Calculated properties

ordered Ta₀.₅Nb₀.₅N [P3m1]; vdW-DF-C09; theoretical band gap: 0.00 eV
AsNbO₄ [P1̄]; HSE06@PBE; theoretical band gap: 3.83 eV
cubic potassium trifluoromanganate; HSEsol; theoretical band gap: 4.93 eV
LaPdIn2 [Cmmm]; PBEsol; theoretical band gap: 0.00 eV
TiSnS₄, atomically thin sheet; HSE03; theoretical band gap: 0.58 eV
Si2GeO6 [C222], +3% biaxial strain in the (001) plane; PBEsol; theoretical band gap: 4.15 eV
CdMgSTe [R3m], +1% biaxial strain in the (10-10) plane; HSE06@PBE; theoretical band gap: 1.33 eV
LiLaCdP₂ [Pmmm], at 10 GPa; PBEsol; theoretical band gap: 0.00 eV
ordered In₀.₇₅Al₀.₂₅N [C2/m], +2% uniaxial strain along [010]; HSE06@PBE; theoretical band gap: 1.28 eV
sodium bismuth disulfide (NaBiS₂) [R3̄m], at 1.5 GPa; PBE0; theoretical band gap: 2.81 eV [measured: NaBiS2 (alloy, Fm-3m): band gap 1.4 eV (nanostructure, optical absorption)]
Lu6ZnGeC2 [P4/mmm]; PBEsol; theoretical band gap: 0.00 eV
WCr₃O₈ [Pm]; RPBE; theoretical band gap: 0.00 eV